- V2Au3P3 (C2/m): r2SCAN+rVV10 volume per atom 15.1 Å³/atom
- CrHfO5 (Pnma): r2SCAN+rVV10 theoretical bandgap energy 1.69 eV
- Ag2MgI4 (I-42m): r2SCAN meta-GGA net magnetization 0.00 μB/atom
- ZnWN2 (P6_3/mmc), (0001) facet: r2SCAN meta-GGA E_vac − E_VBM 4.38 eV
- YCrRu (Imma), double counting: fixed, bands: r2scan, kelvin: 600: r2SCAN+DMFT at 600 K with a fixed double counting magnetic-ion contribution to the states at the poorer edge of the DMFT gap (0 if there is no gap or a wide band sets it) 0.00 %
- LiCrO3 (R3c), (10-11) surface: r2SCAN meta-GGA surface energy per unit area 0.25 J/m²
- VCu (P4/nmm): r2SCAN meta-GGA formation energy from the elements 0.01 eV/atom
- Ga2SiTe5 (I-42d): r2SCAN+rVV10 net magnetization 0.00 μB/atom
- Cu3GaTe4 (I-42m), (211) surface: r2SCAN+rVV10 surface energy per unit area 0.58 J/m²
- Mn2Fe2AlB4 (Immm), (141) facet: DFT (PBEsol) surface energy per unit area 2.60 J/m²
- TiRuTeO7 (P2_1/c): r2SCAN meta-GGA largest site-resolved magnetic moment 0.90 μB, μ_0M_s 0.00 T, energy of the lowest non-ferromagnetic order relative to the ferromagnetic state -175 meV per magnetic atom
- Cs3RbAu4 (Pm-3m): r2SCAN meta-GGA formation energy from the elements -0.30 eV/atom
- Zn2InO4 (P-1): r2SCAN meta-GGA volume per atom 13.0 Å³/atom
- FeHfZrS5 (P2/c): r2SCAN+rVV10 largest site-resolved magnetic moment 3.07 μB, μ_0M_s 0.00 T, magnitude of the spin polarization at the Fermi level 0.00 %, energy of the lowest non-ferromagnetic order relative to the ferromagnetic state -168 meV per magnetic atom
- Y2MgCo5Ni4 (R3m): r2SCAN meta-GGA mass density 7.30 g/cm³, E_compound − E_competing phases 39 meV/atom, cohesive energy Ec 4.53 eV/atom, density of states at the Fermi level 0.86 per eV per atom
- TaSiAs (P4/nmm): HSE06 with spin-orbit coupling energy gap Eg from HSE06 with spin-orbit interaction 0.00 eV
- MnAlB4 (P6/mmm): r2SCAN meta-GGA largest site-resolved magnetic moment 3.38 μB, μ_0M_s 0.00 T, magnitude of the spin polarization at the Fermi level 0.00 %, energy of the lowest non-ferromagnetic order relative to the ferromagnetic state -42 meV per magnetic atom
- Mn2Co3Si (Cmmm): r2SCAN meta-GGA formation energy from the elements -0.33 eV/atom
- η-Mn3N2 (I4/mmm): r2SCAN meta-GGA largest site-resolved magnetic moment 3.39 μB, μ_0M_s 0.00 T, magnitude of the spin polarization at the Fermi level 0.00 %, energy of the lowest non-ferromagnetic order relative to the ferromagnetic state -263.3 meV per magnetic atom; vs measured: ordered moment 3.4 μB (for Mn, 11 K, neutron powder diffraction)
- Bi3WO7 (C2): r2SCAN+U volume per atom 14.8 Å³/atom
- Cs2NiAs2 (P2_1/c): r2SCAN meta-GGA formation energy from the elements -0.34 eV/atom
- TiW2Co (Fm-3m), (111) facet: DFT (PBEsol) surface energy per unit area 2.82 J/m²
- Mg2Cr5C3 (Pm): r2SCAN meta-GGA mass density 4.67 g/cm³, E_compound − E_competing phases 81 meV/atom, cohesive energy Ec 4.29 eV/atom, density of states at the Fermi level 0.43 per eV per atom
- MgMo3O6 (C2): r2SCAN+U largest site-resolved magnetic moment 1.64 μB, μ_0M_s 0.20 T